DFT results

Au2SnTe3 (Cmc21) | r2SCAN+rVV10 (remark: doubtful: the cells may differ in a second way, such as a distortion that only some of them made, so their differences needn't come from the stated change) | volume 32.0 Å³ per atom
Li₂RhSb (#216) | DFT-HSE06 | calculated band gap 0.00 eV
rutile GeO₂ (#136), -2% strain applied along the [110] axis | r2SCAN-L | energy relative to the unstrained cell 4.559 meV/atom | uniaxial stress, positive in tension -9.265 GPa
Ta₄CuAg₃Al₄ (#10) | DFT-PBEsol | density of states within about 0.4 eV of the Fermi level 0.561 states/eV per atom | shear modulus (Hill average) 95.86 GPa | Young's modulus (Hill average) 242.7 GPa | highest zone-centre vibration of the computed cell 484.3 cm⁻¹ | energy of mixing from TaCuAl and TaAgAl in the Imma structure 5.232 meV/atom | Poisson's ratio (Hill average) 0.266
Rb₂Zn₂OSe₂ (#12) | DFT (LDA) | mean electron effective mass 0.20 electron masses
ordered MoTa₀.₅Nb₀.₅C₂ (#25) | DFT-PBEsol | formation energy -0.29 eV per atom
ordered Hf₀.₅Ti₀.₅Ag (#99) | MACE-MPA-0 (machine-learned potential) (remark: without LO-TO splitting) | highest zone-center phonon frequency 233 cm⁻¹
MoN₂ (#194), +0.8% strain applied along the [11̄00] axis | DFT-HSE06 | calculated smallest direct gap 1.565 eV
YTaN2O (Ima2) | WC | hole mass (harmonic mean over directions) 1.596 m_e
Ta2Ti2GeSi (P4mm), +1.5% shear strain between [110] and [001] | DFT (LDA) | density of states within about 0.2 eV of the Fermi level 0.548 states/eV per atom | energy relative to the unstrained cell 0.896 meV/atom | shear stress 1.304 GPa
Zr₃Se₄Te₂ (#164) | rVV10 | lowest optical phonon at the zone centre (negative if imaginary) 20.51 cm⁻¹
Rb₂LiIrI₄Br₂ (#12) | DFT (LDA) (remark: doubtful: it includes the strain energy of another functional's geometry) | energy of mixing from Rb2LiIrBr6 and Rb2LiIrI6 in the P-3m1 structure -3.600 meV/atom
Sr₂LuAsO₆ (#12) | DFT-PBEsol | lowest optical phonon at the zone centre (negative if imaginary) 45.02 cm⁻¹ | mean electronic relative permittivity 4.265 | long-wavelength refractive index (mean over directions) 2.065
ordered SrAl₂Te₂.₅Se₁.₅ (#1) | LC-ωPBE | calculated band gap 7.10 eV
LaAuZnAs₂ (#156) | PET-OMat-S (machine-learned potential) (remark: without LO-TO splitting) | highest zone-center phonon frequency 184 cm⁻¹
In₂TeN (#123) | PET-OMAD-S (machine-learned potential) | volume 22.1 Å³ per atom
Ba3P2O8 (R-3m) | r2SCAN+D3(BJ)-ATM | mean electronic relative permittivity 3.111 | long-wavelength refractive index (mean over directions) 1.764 | birefringence (extraordinary less ordinary index) -0.006 [measured: refractive index 1.514 (at 589 nm, least principal value)]
Ti₂MoAlC₂ (#156) | r2SCAN+rVV10 | density of states within about 0.4 eV of the Fermi level 0.360 states/eV per atom
Na₂LiTaS₄ (#111), +1% strain applied along the [100] axis | PET-OMat-S+D3(BJ) (machine-learned potential) (remark: without LO-TO splitting) | highest zone-center phonon frequency 468 cm⁻¹
In3Ga3N2P2As2 (P1) | DFT-r2SCAN | density 5.503 g/cm³ | mean distance to the nearest neighbour 2.194 Å | lattice constant a 6.566 Å | lattice constant b 6.576 Å | lattice constant c 6.715 Å | mean distance from Ga to its nearest neighbour 2.053 Å
CdMgSTe (Pmm2), -0.75% biaxial strain in the (100) plane | DFT-r2SCAN | lattice constant c 6.017 Å | density 4.299 g/cm³ | mean distance to the nearest neighbour 2.580 Å | shortest distance from S to its first shell of neighbours 2.482 Å | longest distance from S to its first shell of neighbours 2.597 Å
Cu2Al7 (P-31m), on the lattice of Ag2Al7 | DFT-r2SCAN (remark: doubtful) | resistivity at 300 K 7.9 μΩ cm
CdAlSbSe (#160), lattice fixed to that of CdAlSbS | DFT-PBEsol (remark: doubtful) | static dielectric constant 11.6
TlIrTe₂ (#164) | DFT-r2SCAN | density of states within about 0.2 eV of the Fermi level 0.208 states/eV per atom | mean Fermi velocity 4.046 10⁵ m/s
Sr₄SbPBr₂ (#119), at 4 GPa | DFT-HSE06 | calculated smallest direct gap 1.475 eV
SrN₆ (#70), at 7.5 GPa | AM05 (remark: without LO-TO splitting) | highest zone-center phonon frequency 2200 cm⁻¹
Ir₂ZnGa (#225) | DFT-PBEsol | electron-phonon coupling constant λ 0.120 | electrons' mean free path at 300 K 37.66 nm
Y₄ZnSi₃ (#123), lattice fixed to that of Y₄ZnGa₃ | DFT-PBEsol | density of states within about 0.2 eV of the Fermi level 0.784 states/eV per atom
cubic perovskite CsYbCl3 (Pm-3m), +2.4% uniaxial strain along [110], other dimensions held | DFT-r2SCAN (remark: doubtful) | mean electronic relative permittivity 3.038 | long-wavelength refractive index (mean over directions) 1.743
Pd₄Au₃Al (#139) | DFT-r2SCAN | resistivity at 300 K 6.5 μΩ cm
Mo₃RhAl₄ (#65) | DFT-r2SCAN | formation energy -0.34 eV per atom
Na2In2S3Se (C2) | r2SCANh | calculated band gap 2.97 eV [measured: NaInS1.5Se0.5 (alloy, R-3m): band gap 2.89 eV (optical reflectance)]